First-principles data

[r2SCAN+rVV10] In2Se3 (R3m): calculated Eg (direct) = 1.13 eV; vs measured: band gap = 1.42 eV (alpha, 3R rhombohedral, single crystal, UV-vis absorption)
[DFT-HSE06] BeLi6O4 (P-4m2): calculated Eg (direct) = 6.80 eV
[DFT-HSE06] PtNd2BaO5 (P4/mbm) (remark: 4f levels left out): calculated Eg (direct) = 3.95 eV
[r2SCAN+rVV10] BeCsI3 (Immm): calculated Eg (direct) = 4.40 eV
[DFT-HSE06] VTl2CsO4 (I-42m): calculated Eg (direct) = 1.80 eV
[DFT-HSE06] Li4CeSi2 (R-3m): calculated Eg (direct) = 0.86 eV
[DFT-HSE06] NbAlO4 (Pbcn): calculated Eg (direct) = 4.36 eV
[DFT-HSE06] PbLi2CsCl5 (P4/mmm): calculated Eg (direct) = 4.89 eV
[DFT-HSE06] CsCaCO3F (P-6m2): calculated Eg (direct) = 6.17 eV
[DFT-HSE06] Ba3H2TeI2 (I4mm): calculated Eg (direct) = 2.44 eV
[DFT-HSE06] ZnLiSiPN4 (Pc): calculated Eg (direct) = 5.98 eV
[DFT-HSE06] CuCd2GaTe4 (I-42m): calculated Eg (direct) = 1.34 eV
[DFT-HSE06] KSCN (Ima2): calculated Eg (direct) = 5.48 eV
[DFT-HSE06] Ba2BiTaO6 (R-3): calculated Eg (direct) = 3.65 eV; vs measured: Ba2BiTaO6 (R-3): band gap = 3.2 eV (film, 40 nm, optical absorption)
[DFT-HSE06] KSmC2O6 (R-3) (remark: 4f levels left out): calculated Eg (direct) = 6.34 eV
[DFT-HSE06] LaGaTeO6 (P312): calculated Eg (direct) = 5.42 eV, crystal density = 5.99 g cm⁻³, decomposition energy ΔEd (compound minus competing phases) = -42 meV atom⁻¹
[DFT-r2SCAN] LiCdPS3 (Cc): calculated Eg (direct) = 2.62 eV
[HSE06+D3] Na2Cd(CO3)2 (R-3): calculated Eg (direct) = 5.90 eV, crystal density = 3.72 g cm⁻³, decomposition energy ΔEd (compound minus competing phases) = 11 meV atom⁻¹
[DFT-HSE06] Cu3NbPdTe4 (P-43m): calculated Eg (direct) = 1.52 eV
[DFT-HSE06] InCuGe2P4 (I-4): calculated Eg (direct) = 1.61 eV, crystal density = 4.49 g cm⁻³, decomposition energy ΔEd (compound minus competing phases) = -3 meV atom⁻¹
[DFT-HSE06] NbSe2Br2 (P-1): calculated Eg (direct) = 1.91 eV
[DFT-HSE06] K2PoF6 (P-31m): calculated Eg (direct) = 6.37 eV
[r2SCAN+U] monoclinic WO2 (P21/c): calculated Eg (direct) = 1.04 eV
[r2SCANh] Li2Rh2Se3S (P3m1): calculated Eg (direct) = 1.69 eV, crystal density = 5.84 g cm⁻³
[DFT-HSE06] Bi2TaNbO8 (C2): calculated Eg (direct) = 3.89 eV
[DFT-HSE06] IrSrH7 (Cmcm): calculated Eg (direct) = 3.76 eV
[DFT-HSE06] CuSbS2 (Cmc21): calculated Eg (direct) = 1.06 eV; vs measured: CuSbS2 (Pnma): smallest direct gap = 1.45 eV (powder, diffuse reflectance)
[DFT-HSE06] Cs2ClF3 (I4mm): calculated Eg (direct) = 5.15 eV
[DFT-HSE06] NbKS2 (P63/mmc): calculated Eg (direct) = 1.59 eV
[DFT-HSE06] CuSrP (P63/mmc): calculated Eg (direct) = 1.05 eV
[DFT-HSE06] Rb2N3Br (I4/mcm): calculated Eg (direct) = 5.11 eV
[rev-vdW-DF2] BeHfF6 (P1): calculated Eg (direct) = 6.39 eV